First-principles data

crystal & symmetry & system & measured & theory & remark & atomic volume [Å³/atom] \\
\hline
tetragonal In & I4/mmm & - & volume = 26.14 Å³/atom (diffraction) & HSE & - & 26.6 \\
HgZn4SeTe4 & Cm & at 1.5 GPa & - & Stillinger-Weber (force field) & - & 27.4 \\
orthorhombic C14H8ClNO2 & P2_12_12_1 & pressurized to 3 GPa & C14H8ClNO2 (P212121) at ambient pressure: volume = 10.99 Å³/atom (294 K, diffraction) & HSE06+D3(BJ) & - & 9.0 \\
rhombohedral InGaAl5N7 & R3m & - & - & GGA-PBEsol & - & 11.3 \\
Nb5Ir & Cmmm & at 4 GPa & - & rev-vdW-DF2 & - & 16.7 \\
hexagonal LaFCl2 & P6_3/mmc & - & - & PBEsol+D3(BJ) & doubtful: it relaxed to a cell whose proportions differ from the given one's by over 8% & 21.8 \\
cubic TaP & Fm-3m & - & - & AM05+SOC & - & 15.7 \\
TiPt2SSe5 & P3m1 & +1% biaxial strain in the (0001) plane & - & r²SCAN+D3(BJ) & - & 21.3 \\
monoclinic Se2I & C2/m & - & - & r²SCAN+D3(BJ) & - & 31.3 \\
trigonal HfSn2PtS8 & P3m1 & biaxially strained by +2.4% in the (0001) plane & - & r²SCAN+rVV10 & - & 22.5 \\
trigonal Ti2C & P-3m1 & - & - & MACE-MPA-0 (machine-learned potential) & - & 13.3 \\
orthorhombic MoInO4 & Cmmm & - & - & r²SCAN & - & 12.1 \\
trigonal Rb2NaTa3S9 & P-3m1 & - & - & r²SCAN & - & 22.8 \\
NiPtPd4Au2 & I4/mmm & - & - & r²SCAN & - & 15.2 \\
VCu3 & Fm-3m & - & - & N12 & - & 12.0 \\
brookite TiO2 & Pbca & +0.75% uniaxial strain along [100] & unstrained TiO2 (Pbca): volume = 10.72 Å³/atom (diffraction) & GGA-PBEsol & - & 10.7 \\
monoclinic K4NaLiB2P4 & Cm & - & - & WC & - & 25.3 \\
In4Pd6SnPb & C2/m & - & - & HISS & - & 17.9 \\
rhombohedral Co2Ag2Cu3 & R3m & pressurized to 9 GPa & - & EAM (force field) & - & 12.6 \\
monoclinic Al2Ga2S5Se & C2 & - & - & SevenNet-l3i5 (machine-learned potential) & - & 18.7 \\
trigonal Ga2NSb & P3m1 & pressurized to 15 GPa & - & LDA & - & 15.5 \\
rhombohedral Ga3Al2N4P & R3m & pressurized to 9 GPa & - & MACE-MPA-0 (machine-learned potential) & - & 11.9 \\
MnCu2Ga & P4/mmm & - & - & GGA-PBEsol & - & 12.2 \\
tetragonal RhCo4 & I4/m & - & - & GGA-PBEsol & - & 11.2 \\